Computed values

1. Nb1 O1 in Pm-3m, +1% isotropic strain within the (110) plane: DFT (LDA) average volume per atom 12.2 A^3/atom; vs measured: unstrained Nb1 O1 (Pm-3m): volume = 12.44 Å³/atom (diffraction)
2. Ga2AlAsTe3 in Cm: DFT-PBEsol VRH shear modulus G 24.48 GPa, Young's modulus (Voigt–Reuss–Hill average) 61.17 GPa, polycrystalline Poisson's ratio ν (Hill average) 0.249, polycrystalline longitudinal sound velocity 3.726 km/s, transverse sound velocity v_t of the polycrystalline aggregate 2.154 km/s
3. Au1 K1 in Cmcm: vdW-DF-cx formation energy per atom -0.20 eV per atom
4. SrCaAsBr in R3m: DFT-PBEsol theoretical min. direct gap 1.412 eV
5. SrPdP in P63/mmc: DFT-PBEsol (remark: doubtful) unscreened plasma frequency along c 1.137 eV, ρ_0λ along c 90.41 10⁻¹⁶ Ω m²
6. Al1 Li1 S2 in I-42d: PET-OMAD-S (machine-learned potential) average volume per atom 19.5 A^3/atom
7. Hf1 Rh1 Zr2 in P4/mmm: DFT-PBEsol bulk modulus B_0 132 GPa
8. CsNa2Bi in Fm-3m, on the lattice of CsNa2Sb: DFT-r2SCAN theoretical band gap 0.82 eV
9. Be2SSe in P-4m2, -1% biaxial strain in the (100) plane: DFT-PBEsol E_strain 2.156 meV atom⁻¹, average in-plane normal stress (+ tensile, − compressive) -2.020 GPa
10. Au2 Pd3 V1 in Cmmm: BEEF-vdW (remark: not the ground state) formation energy per atom -0.14 eV per atom
11. Ca1 Li2 Se4 Si1 in I-4: DFT-HSE06 crystallographic density D_x 3.158 g/cm³, mean nearest-neighbour distance 2.433 angstrom, a-axis lattice constant 6.008 angstrom, lattice parameter c 11.59 angstrom, average Ca-site bond length (4 nearest neighbors) 2.825 angstrom
12. Hf1 Li2 Se5 Sr2 in C2/m, -1.5% isotropic strain within the (001) plane: DFT (LDA) theoretical band gap 0.57 eV
13. Ag3 La2 Zn1 in Cm: DFT (LDA) (remark: doubtful: it includes the strain energy of another functional's geometry) formation energy per atom -0.31 eV per atom
14. Ir1 Nb2 Ti3 in R-3m: SevenNet-0 (machine-learned potential) VRH shear modulus G 32.77 GPa, Young's modulus (Voigt–Reuss–Hill average) 91.88 GPa, elastic stiffness constant C11 177.2 GPa, elastic stiffness constant C12 124.5 GPa, elastic stiffness constant C13 142.3 GPa, elastic stiffness constant C33 285.8 GPa
15. 2H-TaS2, uniaxial [1-100] strain of -1.5%: rVV10 average volume per atom 19.7 A^3/atom; vs measured: unstrained TaS2 (P63/mmc): volume = 19.18 Å³/atom (diffraction)
16. Co1 O6 Pb1 Ru1 in P312, at 6 gigapascals: DFT-PBEsol (remark: doubtful) average volume per atom 11.3 A^3/atom